Calculated properties

Calculations on In2Ga2AsP3 [P3m1] with hybrid DFT (HSE06) (remark: without LO-TO splitting) yield a top optical phonon of 368 cm⁻¹.
Calculations on SrTiP2O8 [P-3] with DFT (r2SCAN) (remark: without LO-TO splitting) yield a top optical phonon of 1181 cm⁻¹.
With DFT (PBEsol), we obtain for MgTeSe4 [P2/c] an energy of formation of -0.25 eV per atom.
With DFT (PBEsol), we obtain for AuPdSn [F-43m] (remark: doubtful: the cell is unstable against strain in DFT) an elastic constant C11 of 104.5 GPa, an elastic constant C12 of 122.4 GPa and an elastic constant C44 of -16.21 GPa.
With MACE-MPA-0 (machine-learned potential), we obtain for BeO [Fm-3m] an energy relative to the zinc blende structure of 504.0 meV/atom.
Calculations on BiPO4 [Cmcm] with HSE06+BSE yield a refractive index at 589 nm with excitons of 2.161.
With hybrid DFT (HSE06), we obtain for Ag2CdSnSeS3 [Pm] (remark: doubtful: this method may have relaxed the cell to another structure than the given one) an energy of mixing from Ag2CdSnS4 and Ag2CdSnSe4 in the Pm structure of 9.473 meV/atom.
With hybrid DFT (HSE06), we obtain for Li4Ag3AuS4 [C2/m] (remark: doubtful: it includes the strain energy of another functional's geometry) an energy of mixing from LiAgS and LiAuS in the Cmme structure of -4.673 meV/atom.
Experiment gives TiRu (Pm-3m) a formation enthalpy of -154 kJ/mol (calorimetry). Calculations on TiRu [Pnma] with vdW-DF-cx yield an energy of formation of -0.42 eV per atom.
Calculations on NbRu2Cu [P4/mmm] with DFT (PBEsol) yield an elastic Debye temperature of 444.0 K.
With DFT-LDA, we obtain for Mo2MnVPt4 [Cmmm] (remark: doubtful: it includes the strain energy of another functional's geometry) an energy of formation of -0.31 eV per atom.
Calculations on SrPdGe3 [I4mm] (at 5 GPa) with DFT (PBEsol) (remark: doubtful) yield a density of states within about 0.2 eV of the Fermi level of 0.339 states/eV per atom.